Computed values

With DFT (PBE), we obtain for orthorhombic Ga3N2As (Imm2) a volume of 15.0 Å3/atom.

Calculations on NiO (P42/mmc) (+1% uniaxial strain along [100]) with rigid-ion Morse (force field) yield a volume of 11.9 Å3/atom. In the lab, unstrained NiO (Fm-3m) shows a volume of 9.12 Å³/atom (diffraction).

Calculations on SnWO5 (I4mm) (at 20 GPa) with r2SCAN meta-GGA yield a volume of 15.0 Å3/atom.

With SevenNet-l3i5 (machine-learned potential), we obtain for rhombohedral Mn3Ni3Ge2 (R-3m) a volume of 11.5 Å3/atom.

Calculations on LuTiAl2O6 (P4/mmm) (at 6 GPa) with DFT (PBEsol) yield a volume of 9.4 Å3/atom.

With CHGNet 0.3.0 (machine-learned potential), we obtain for Ni3AgAl4 (Cmmm) (+1.5% biaxial strain in the (001) plane) a volume of 13.3 Å3/atom.

With PET-OMat-S (machine-learned potential), we obtain for monoclinic Hf2ZrTiN4 (P2/m) a volume of 11.4 Å3/atom.

Calculations on rhombohedral Sc2InGaO6 (R3) ((11-20) biaxial strain, ε = +1%) with MACE-MPA-0 (machine-learned potential) yield a volume of 11.9 Å3/atom.